Task: estimate the PET-OMat-S (machine-learned potential) result for B2 CuPd.
Answer: cell volume per atom 14 Å3/atom
When it is measured, the volume is 13.34 Å³/atom (diffraction).

Q: What does PBE+D3(BJ) give for Janus SnSSe (space group P3m1) (+1% biaxial strain in the (0001) plane)?
A: The strain perpendicular to the (0001) plane is -1.071 %.

Task: estimate the LAK result for Al$_{2}$As$_{3}$B (space group I-4m2, No. 119).
Answer: theoretical band gap 1.4 eV

Q: What does PBEsol give for AlB$_{2}$N$_{3}$ (space group I-4m2, No. 119) (-0.5% (100) biaxial strain)?
A: The cell volume per atom is 7 Å3/atom.

Task: estimate the r²SCAN result for rock salt CNb (space group Fm-3m, No. 225) (+0.8% (001) biaxial strain).
Answer: density of states N(E) averaged over approximately E$_{F}$ ± 0.2 eV 0.360 states/eV per atom, Fermi velocity averaged over the Fermi surface 8.334 10⁵ m/s, unscreened plasma energy averaged over polarisation directions 7.591 eV, ab-plane unscreened plasma frequency 7.590 eV, free-carrier plasma energy in the c direction 7.593 eV and bulk resistivity × MFP, directional mean 7.214 10⁻¹⁶ Ω m²

Q: What does PBEsol give for OZn (+1.6% (0001) biaxial strain, out-of-plane dimension fixed)?
A: The average nearest-neighbor distance is 1.995 Å, the shortest O–X distance (X in the first shell) is 1.995 Å and the longest center-to-vertex distance in the O coordination polyhedron is 2.001 Å.

Q: What does GW (G0W0 from PBE) give for zinc blende AlP (-1% (001) biaxial strain)?
A: The theoretical band gap is 2.2 eV.
When unstrained AlP (cubic, F-43m) is measured, the band gap is 2.42 eV.

Q: What does rigid-ion Morse (force field) give for rock salt OSr (-0.5% (111) biaxial strain)?
A: The cell volume per atom is 17 Å3/atom.
As measured, unstrained OSr (Fm-3m) has a volume of 17.18 Å³/atom (diffraction).

Task: estimate the LDA result for ordered ScAs$_{0.25}$P$_{0.75}$ (space group Pm-3m, No. 221).
Answer: E$_{form}$ -1.6 eV atom⁻¹

Q: What does PBEsol give for gray tin (Sn) (at 2 gigapascals)?
A: The a-axis length is 6.448 Å, the density is 5.881 g/cc, the average nearest-neighbor distance is 2.792 Å, the shortest Sn–X distance (X in the first shell) is 2.792 Å, the longest center-to-vertex distance in the Sn coordination polyhedron is 2.792 Å and the dilatation ΔV/V is -4.216 %.
Experiment gives Sn (gray tin, Fd-3m) at ambient pressure a density of 5.75 g/cm³. Experiment gives Sn (α, diamond, Fd-3m) at ambient pressure a = 6.491 Å (298 K).

Task: estimate the GW (G0W0 from PBE) result for NaCl-type AgCl (P21/m symmetry prior to optimization).
Answer: theoretical band gap 2.3 eV
When it is measured, the band gap is 3.3 eV (approximate).

Q: What does r²SCAN give for Cu2O (space group Pn-3m) (at 15 GPa)?
A: The cell volume per atom is 12 Å3/atom.
Experimentally, Cu2O (Pn-3m) at ambient pressure has a volume of 12.97 Å³/atom (diffraction).

Q: What does PBEsol give for InGaSb2N4 (space group I-4)?
A: The density is 6.409 g/cc, the average nearest-neighbor distance is 2.076 Å, the a-axis length is 5.028 Å, the c is 9.922 Å and the ⟨d$_{NN}$⟩ (Sb site, 4-fold coordination) is 2.266 Å.

Q: What does PBEsol give for cubic BaF$_{2}$ (uniaxially strained by -2.4% along [001]) (remark: without LO-TO splitting)?
A: The highest phonon wavenumber at q = 0 (without LO–TO splitting) is 257 1/cm.
Measurements on unstrained BaF2 (fluorite, Fm-3m) find a highest zone-centre phonon of 240.9 cm⁻¹ (single crystal, 300 K, Raman spectroscopy).

Task: estimate the PET-OMAD-S (machine-learned potential) result for CsRbBr2 (space group P4/mmm).
Answer: v$_{t}$ (polycrystal) 1.296 km/s and θ$_{D}$^el 122.2 K

Q: What does PBEsol give for zinc blende CSi (uniaxially strained by +1.2% along [110])?
A: The lowest Γ-point phonon frequency excluding acoustic modes (imaginary reported as negative) is 774.5 1/cm.

Q: What does PBEsol give for CaO$_{4}$W (space group I4$_{1}$/a, No. 88)?
A: The G$_{VRH}$ is 28.71 GPa, the E$_{Hill}$ is 77.07 GPa, the second-order elastic constant C$_{11}$ is 142.8 GPa, the second-order elastic constant C$_{12}$ is 70.66 GPa, the second-order elastic constant C$_{13}$ is 45.88 GPa and the second-order elastic constant C$_{33}$ is 128.4 GPa.
Measurements on it find a shear modulus of 37.18 GPa (tetragonal, 295 K, Hill average of single-crystal elastic constants), a Young's modulus of 96 GPa, a C11 of 143.9 GPa (300 K, ultrasound velocities), a C12 of 55.4 GPa (single crystal, 293 K), a C13 of 39.2 GPa (tetragonal, single crystal, 298 K) and a C33 of 128 GPa (single crystal, 293 K).

Q: What does PBEsol give for MgZnO2 (space group P3m1) (-0.75% biaxial strain in the (0001) plane)?
A: The second-order elastic constant C$_{33}$ is 187.5 GPa, the second-order elastic constant C$_{44}$ is 40.25 GPa, the E(ε) − E(0) is 1.035 meV per atom, the mean in-plane stress σ$_{∥}$ (positive = tensile) is -1.491 GPa, the Poisson's ratio (Hill) is 0.360 and the polycrystalline P-wave velocity is 6.702 km/s.

Task: estimate the PBE result for ordered Sc$_{0.5}$In$_{0.5}$N (space group P-4m2, No. 115).
Answer: direction-averaged hole mass m$_{h}$ (harmonic mean) 1.159 m_e

Q: What does HSE06@PBE give for BN (space group P-6m2, No. 187)?
A: The theoretical direct band gap is 5.835 eV.
Experimentally, BN (hexagonal (layered), P63/mmc) has a smallest direct gap of 6.42 eV (film, 300 K, photocurrent excitation spectroscopy).

Task: estimate the AM05 result for hcp Y (space group P6$_{3}$/mmc, No. 194) (remark: without LO-TO splitting).
Answer: highest phonon wavenumber at q = 0 (without LO–TO splitting) 153 1/cm

Q: What does HSE06@PBE give for Cd2SSe (space group P-4m2) (+2% uniaxial strain along [001], other dimensions held)?
A: The theoretical direct band gap is 1.560 eV.

Q: What does AM05 give for CHfNb (space group R3m, No. 160) (remark: doubtful: it includes the strain energy of another functional's geometry)?
A: The E$_{form}$ is -0.6 eV atom⁻¹.

Task: estimate the PBEsol result for Cl$_{6}$Cs$_{2}$NaY (space group Fm-3m, No. 225).
Answer: electron band mass 1.34 m_e